- V2O5 (space group I213): DFT-PBE density 1.51 g/cm³, energy above competing phases -43 meV/atom, cohesive energy 6.08 eV/atom; vs experimental value: V2O5 (Pmmn): density = 3.357 g/cm³, cohesive energy = 5.6292 eV per atom (0 K)
- RbAgGe2S5 (space group P222_1): DFT-r2SCAN formation energy -0.58 eV per atom
- K2SnF6 (dipotassium hexafluorostannate) (space group C2/m), non-spin-polarized: r2SCAN+U formation energy -2.97 eV per atom
- Pd2TaS4 (space group P4/mmm): rev-vdW-DF2 magnetic moment 0.00 μB per atom
- baddeleyite-type NbON (space group P21/c): r2SCANh volume 10.6 Å³ per atom; vs experimental value: volume = 10.65 Å³/atom (diffraction)
- K2CuCl2F2 (space group Cmce): r2SCAN+rVV10 (remark: the magnetic order is undecided) magnetic moment 0.14 μB per atom
- GaMoO3 (space group R-3): r2SCAN+U density 6.56 g/cm³, energy above competing phases 17 meV/atom
- Fe3Ir (space group Pm-3m): DFT-r2SCAN largest atomic moment 3.19 μB, magnetisation 2.23 T, size of the spin polarisation at Fermi level 65 %, lead of parallel spins over the best other order 7 meV per magnetic atom
- LaAuO3 (space group C2/m): DFT-HSE06 volume 15.3 Å³ per atom; vs experimental value: LaAuO3 (Pbcm): volume = 15.02 Å³/atom (diffraction)
- Rb3P7 (space group R3c): DFT-HSE06 formation energy -0.46 eV per atom
- Cu3SiBS5 (space group P1): r2SCAN+rVV10 density 4.08 g/cm³, energy above competing phases 30 meV/atom, cohesive energy 4.39 eV/atom
- CoCN2 (space group P63/mmc): DFT-r2SCAN density 4.05 g/cm³, energy above competing phases 108 meV/atom, cohesive energy 5.38 eV/atom